Computed values

Calculations on Al2MnNi in P4/mmm with LDA yield a net magnetic moment μ of 0.57 μB/atom. Experimentally, Ni0.5Mn0.5Al (alloy, Pm-3m) has a saturation moment per atom of 0.385 μB (4 K, vibrating sample magnetometry).
Calculations on Hf2SnSiO8 in I-4m2 with PBE yield an average volume per atom of 12.2 Å^3/atom.
Calculations on a freestanding sheet of HfSe2 (two monolayers stacked with a 180° twist, selenium above deeper-lying selenium) with LDA (remark: doubtful) yield a CBM depth below vacuum of 5.26 eV.
With PBE+D3(BJ), we obtain for hexagonal NbWS4 in No. 187 an E_f of -1.06 eV/atom.
Calculations on rhombohedral Li2NbBiO6 in No. 155 ((2,2) superlattice) with PW91 yield an electron effective mass of 0.58 m₀.
With r²SCAN, we obtain for a freestanding sheet of MnS2 (two monolayers stacked with a 180° twist, sulfur above manganese) (remark: doubtful) a CBM depth below vacuum of 5.57 eV.
Calculations on a sheet of GeC (two layers, parallel, C over Ge) with LDA (remark: doubtful) yield a VBM depth below vacuum of 4.77 eV.
With PBEsol, we obtain for monoclinic Co2Pd2Si3Ge in No. 6 a DOS near E_F (about ±0.4 eV) of 0.383 states/eV per atom.
Calculations on trigonal ZrSnSSe3 in No. 156 ((2,2) superlattice) with LDA yield an average volume per atom of 23.5 Å^3/atom.
With WC, we obtain for 4H-ZnS a calculated band gap of 1.88 eV. Experiment gives it a band gap of 3.85 eV (4H).
With PBEsol, we obtain for hexagonal HCdOCl in No. 186 a unit cell dimension a of 3.659 Å, a c-axis lattice parameter of 10.21 Å, a theoretical density of 4.629 g/cm³, an avg. NN distance r_NN of 1.724 Å and an average distance d_avg from Cl to the 6 nearest atoms of 2.686 Å. Measurements on it find a = 3.66, c = 10.27 Å (CdI2 type).
With PBEsol, we obtain for HfTaNb2C4 in P-6m2 (2 + 2 superlattice) a DOS near E_F (about ±0.4 eV) of 0.341 states/eV per atom.
With PET-MAD-S 1.6 (machine-learned potential), we obtain for monoclinic AlGaNP in No. 6 ((1,1) superlattice) a θ_D from the mean sound velocity of 547.0 K.
Calculations on monoclinic Sn2Ge2SSe2Te in No. 6 ((4,4) superlattice) with LDA yield a calculated band gap of 0.21 eV.
Calculations on trigonal GaAlAs2 in No. 156 with PBE yield an electron effective mass of 0.07 m₀.
Calculations on trigonal CrFeCN in No. 156 ((1,1) superlattice) with LDA yield a DOS near E_F (about ±0.4 eV) of 0.821 states/eV per atom, a DOS spin polarization near E_F of -10.59 % and a largest atomic spin magnetic moment of 1.188 μ_B.